According to DFT-LDA, Sr4Zr3O10 (I4/mmm) (remark: doubtful: it includes the strain energy of another functional's geometry) has an energy of formation of -3.7 eV/atom. According to HSE, PuSb (Fm-3m) has a computed band gap of 0.0 eV. According to MACE-MPA-0 (machine-learned potential), Ca2NiAu3Ga4 (P-4m2) has a volume of 20 Å³/atom. According to Stillinger-Weber (force field), Hg2Cd3S4Te (R3m) has a volume of 26 Å³/atom. At the WC level, Ni3CuO (Pm-3m) shows a volume of 10 Å³/atom. At the DFT-LDA level, Si6H16O4P2 (P-1) shows a computed band gap of 3.2 eV. At the r²SCAN level, Ba2LuBiO6 (P4/mmm) (P4/mmm ordered phase, 33% dissimilar pairs) shows a volume of 16 Å³/atom. According to GGA-PBEsol, ScPbIO6 (P312) (remark: doubtful: two programs disagree under PBEsol) has an energy of formation of -1.4 eV/atom. At the GGA-PBEsol level, L10 NiFe (P4/mmm) shows a net moment of 1.6 μB/atom. When NiFe (alloy, Fm-3m) is measured, the saturation moment per atom is 1.64 μB (magnetic induction). At the HSE level, SnGe6Se3Te4 (R3m) (biaxial ε_∥ = +1.5%, (0001) plane) shows a computed smallest direct gap of 0.620 eV. According to MACE-MPA-0 (machine-learned potential), AgCu5 (P-3m1) has a shear modulus (Hill average) of 42.40 GPa, a Young's modulus (Hill average) of 113.9 GPa, an elastic constant C11 of 197.9 GPa, an elastic constant C12 of 94.95 GPa, an elastic constant C13 of 75.35 GPa and an elastic constant C33 of 201.5 GPa. At the GGA-PBEsol level, Ge2Si5 (R3m) shows a lattice constant a of 3.886 Å, a lattice constant c of 66.59 Å, a density of 3.268 g/cm³ and a mean distance to the nearest neighbour of 2.365 Å.